Simulation summary

1. CaZn3O4 in Amm2, +2% biaxial strain in the (010) plane: r²SCAN hole effective mass (harmonic mean over directions) 0.807 mₑ, total energy per atom referenced to zero strain 6.446 meV/atom, mean in-plane normal stress in the tension-positive convention 3.753 GPa
2. cubic palladium monosilicide in P213: PBE electronic density of states near the Fermi level (within about 0.2 eV) 0.321 states/eV per atom
3. trigonal MgZn3O4 in P3m1, -0.5% biaxial strain in the (0001) plane: r²SCAN cell length a 3.235 Å, c 10.42 Å, crystallographic density Dx 5.002 g/cm³, average nearest-neighbor distance 1.969 Å, shortest Zn–X distance (X in the first shell) 1.970 Å, maximum first-shell bond length around zinc 1.984 Å
4. cubic Ba2PbSnO6 in Fm-3m: MACE-MPA-0+D3(BJ) (machine-learned potential) volume per atom 15 Å3/atom
5. GeSi3O8 in C2/m, at 6 GPa: PBEsol maximum first-shell bond length around oxygen 1.877 Å, volume strain εV -2.067 %
6. orthorhombic Ba3ZrTi2O9 in Cmmm, -0.8% uniaxial strain along [100]: PET-OMAD-S (machine-learned potential) total energy per atom referenced to zero strain 0.695 meV/atom, tension-positive uniaxial stress -2.110 GPa
7. kappa-Fe3AlC, +0.75% uniaxial strain along [001]: PBE electronic density of states near the Fermi level (within about 0.2 eV) 0.976 states/eV per atom, spin polarization P close to the Fermi level -51.31 %, maximum local spin moment 1.038 Bohr magnetons
8. trigonal GaAlNSb in P3m1: r²SCAN enthalpy of formation -0.1 eV/atom
9. hexagonal boron nitride in P-6m2: LDA volume per atom 8 Å3/atom; vs experiment: BN (F-43m): volume = 5.91 Å³/atom (diffraction)
10. tetragonal MnFe2PtNi8 in P4mm: PET-OMat-S (machine-learned potential) minimum optical phonon frequency ω_min at the Γ point (imaginary modes negative) 96.07 cm^-1
11. tetragonal Hg2SeTe in P-4m2: MACE-MPA-0+D3(BJ) (machine-learned potential) minimum optical phonon frequency ω_min at the Γ point (imaginary modes negative) 15.25 cm^-1
12. tetragonal GeSnSTe in P4/mmm: PET-OMat-S (machine-learned potential) enthalpy of formation -0.1 eV/atom